DFT results

## Li9Mg2CoO3 (P-3m1)
r2SCAN results
remark: doubtful: the run may have ended in a false, metastable or unconverged electronic or spin state
N(E) within ~0.4 eV of EF: 0.357 states/eV per atom
spin polarization P close to the Fermi level: -51.99 %
max. atomic spin moment ms: 1.901 μB

## VSn2PtSe8 (P3m1)
LDA results
remark: doubtful: it includes the strain energy of another functional's geometry
formation enthalpy: -0.36 eV per atom

## 2H-YCuO2 (P63/mmc), -3% isotropic strain within the (0001) plane
HSE06 results
volume per atom: 14.7 A^3/atom

## Ge3Si6C (R3m)
PBEsol results
N(E) within ~0.2 eV of EF: 0.095 states/eV per atom

## Fe2TeS6 (P42/mnm), at 15 GPa
PET-OMat-S (machine-learned potential) results
volume per atom: 16.1 A^3/atom

## A15 V3Sn (Pm-3n), -1% isotropic strain within the (111) plane
PBEsol results
volume per atom: 14.7 A^3/atom
experimental value: unstrained V3Sn (Pm-3n): volume 14.99 Å³/atom (diffraction)

## Mn3Pt5 (P2/m)
HISS results
theoretical VBM–CBM gap: 0.00 eV

## CsBiH (C2/m)
PET-MAD-S 1.6 (machine-learned potential) results
incompressibility: 9 GPa